First-principles data

Task: estimate the MACE-MPA-0 (machine-learned potential) result for wurtzite-derived Mg<sub>2</sub>PN<sub>3</sub> (biaxial ε<sub>∥</sub> = -2.4%, (100) plane).
Answer: volume 11 Å3/atom
In the lab, unstrained Mg2PN3 (Cmc21) shows a volume of 10.87 Å³/atom (diffraction).